Calculated properties

Task: estimate the LDA result for face-centered cubic gold.
Answer: DOS near EF (about ±0.2 eV) 0.286 states/eV per atom, mean magnitude of the group velocity on the Fermi surface 13.29 10⁵ m/s, direction-averaged ωp 8.921 eV, direction-averaged resistivity scaling figure of merit (ρ0λ) 8.351 10⁻¹⁶ Ω m², G_VRH 30.46 GPa and Young's modulus E in the Hill approximation 86.78 GPa
Experiment gives it a plasma energy of 9.1 eV (Drude plasma energy), a shear modulus of 27.6 GPa and a Young's modulus of 79 GPa.

Task: estimate the LDA result for rutile-type iridium oxide (at 3 GPa).
Answer: DOS near EF (about ±0.2 eV) 0.460 states/eV per atom

Q: What does r²SCAN give for Mo₂TaC₂N (space group P3̄m1)?
A: The DOS near EF (about ±0.2 eV) is 0.457 states/eV per atom, the G_VRH is 148.9 GPa, the Young's modulus E in the Hill approximation is 389.1 GPa, the C11 is 576.6 GPa, the C12 is 202.5 GPa and the C13 is 239.2 GPa.

Q: What does PBE give for TiMo3 (space group P4/mmm)?
A: The DOS near EF (about ±0.2 eV) is 0.806 states/eV per atom and the mean magnitude of the group velocity on the Fermi surface is 5.376 10⁵ m/s.

Q: What does r²SCAN give for Cu (space group Fm-3m) (at 4 GPa)?
A: The DOS near EF (about ±0.2 eV) is 0.281 states/eV per atom, the mean magnitude of the group velocity on the Fermi surface is 11.48 10⁵ m/s, the direction-averaged ωp is 9.360 eV and the direction-averaged resistivity scaling figure of merit (ρ0λ) is 6.477 10⁻¹⁶ Ω m².
As measured, Cu (Fm-3m) at ambient pressure has a plasma energy of 8.9 eV.

Task: estimate the optB86b-vdW result for hexagonal tantalum diboride.
Answer: DOS near EF (about ±0.2 eV) 0.334 states/eV per atom, mean magnitude of the group velocity on the Fermi surface 8.719 10⁵ m/s, direction-averaged ωp 9.009 eV, free-carrier plasma energy in the ab plane 8.948 eV, free-carrier plasma energy in the c direction 9.130 eV and direction-averaged resistivity scaling figure of merit (ρ0λ) 5.848 10⁻¹⁶ Ω m²

Task: estimate the PBE result for beta1-trinickel silicide (-1.6% uniaxial strain along [111]) (remark: doubtful).
Answer: DOS near EF (about ±0.2 eV) 0.474 states/eV per atom

Task: estimate the r²SCAN result for intermetallic AgAl (space group Pmmn).
Answer: DOS near EF (about ±0.2 eV) 0.217 states/eV per atom, mean magnitude of the group velocity on the Fermi surface 9.941 10⁵ m/s, direction-averaged ωp 6.600 eV and direction-averaged resistivity scaling figure of merit (ρ0λ) 13.63 10⁻¹⁶ Ω m²

Task: estimate the r²SCAN result for CsCl-type RuGa.
Answer: DOS near EF (about ±0.2 eV) 0.835 states/eV per atom, mean magnitude of the group velocity on the Fermi surface 5.086 10⁵ m/s, G_VRH 104.6 GPa, Young's modulus E in the Hill approximation 272.0 GPa, C11 335.0 GPa and C12 172.3 GPa

Q: What does AM05 give for MoP (molybdenum phosphide) (space group P6̄m2) (at 4 GPa)?
A: The DOS near EF (about ±0.2 eV) is 0.366 states/eV per atom, the mean magnitude of the group velocity on the Fermi surface is 6.549 10⁵ m/s, the direction-averaged ωp is 5.696 eV, the free-carrier plasma energy in the ab plane is 5.383 eV, the free-carrier plasma energy in the c direction is 6.273 eV and the direction-averaged resistivity scaling figure of merit (ρ0λ) is 10.89 10⁻¹⁶ Ω m².

Task: estimate the PBEsol result for NaAlSi (space group P4/nmm) (at 4 GPa).
Answer: DOS near EF (about ±0.2 eV) 0.154 states/eV per atom, G_VRH 24.13 GPa, Young's modulus E in the Hill approximation 63.85 GPa, C11 89.04 GPa, C12 65.57 GPa and C13 33.67 GPa

Q: What does LDA give for the scandium yttrium nitride Sc₂YN₃ (space group I4/mmm)?
A: The DOS near EF (about ±0.2 eV) is 0.031 states/eV per atom.